First-principles data

tetragonal AuSbAs$_{2}$ [I$\bar{4}$2d, tetragonal]
functional: PBEsol
computed bandgap energy: 0.00 eV

Ca4CdAs [P4/mmm]
functional: optB88-vdW
volume per atom: 31.8 Å³ per atom

tetragonal Al$_{5}$P$_{2}$AsN$_{2}$ [I$\bar{4}$m2, tetragonal], under an applied pressure of 1.5 GPa
functional: PBEsol
remark: doubtful: two programs disagree under PBEsol
n$_{e}$ − n$_{o}$: 0.070

orthorhombic TiZrSi$_{2}$O$_{8}$ [Immm, orthorhombic]
functional: HSE06
computed bandgap energy: 2.91 eV

perovskite AlTi$_{3}$C, (001) in-plane biaxial strain of +2.4%, no out-of-plane cell relaxation
functional: PET-MAD-S 1.6 (machine-learned potential)
remark: without LO-TO splitting
ω$_{max}$(Γ): 660 cm-1

monoclinic Zn$_{5}$S$_{2}$SeTe$_{2}$ [Cm, monoclinic], -2% isotropic strain within the (001) plane
functional: r2SCAN+rVV10
E$_{strain}$: 5.963 meV per atom
avg. in-plane stress (+ = tension): -2.096 GPa

tetragonal NiCoP [P4/nmm, tetragonal]
functional: PBEsol
volume per atom: 10.8 Å³ per atom

rhombohedral Al$_{4}$PAs$_{2}$Sb [R3m, rhombohedral]
functional: PBEsol
lowest zone-centre optic mode frequency (negative when imaginary): 47.02 cm-1

CaF2-type platinum dialuminide, ε_[111] = +2.4%, uniaxial
functional: TPSS
volume per atom: 17.4 Å³ per atom
experiment: unstrained PtAl2 (Fm-3m): volume = 17.20 Å³/atom (diffraction)

trigonal Sn$_{2}$Au$_{2}$CaSr [P$\bar{3}$m1, trigonal]
functional: SevenNet-0 (machine-learned potential)
remark: without LO-TO splitting
ω$_{max}$(Γ): 159 cm-1

tetragonal SnAg$_{2}$BeTe$_{4}$ [I$\bar{4}$2m, tetragonal]
functional: MS-B86bl
remark: doubtful: it includes the strain energy of another functional's geometry
ΔE$_{f}$: -0.17 eV per atom

hexagonal CaMg$_{2}$BN$_{3}$ [P6$_{3}$/mmc, hexagonal]
functional: r2SCAN
remark: without LO-TO splitting
ω$_{max}$(Γ): 1790 cm-1

trigonal PtHf$_{2}$SSe$_{5}$ [P3m1, trigonal], under an applied pressure of 4 GPa
functional: rev-vdW-DF2
DOS within ~0.2 eV of E$_{F}$: 0.106 states/eV per atom

rhombohedral SrBa$_{4}$Te$_{5}$ [R$\bar{3}$m, rhombohedral]
functional: LDA
computed bandgap energy: 1.51 eV

orthorhombic Zn$_{2}$Pt$_{4}$ScYSr$_{2}$ [C222, orthorhombic]
functional: PET-OMat-S (machine-learned potential)
remark: without LO-TO splitting
ω$_{max}$(Γ): 227 cm-1

monoclinic AgMo$_{3}$ [P2/m, monoclinic]
functional: EAM (force field)
remark: without LO-TO splitting
ω$_{max}$(Γ): 256 cm-1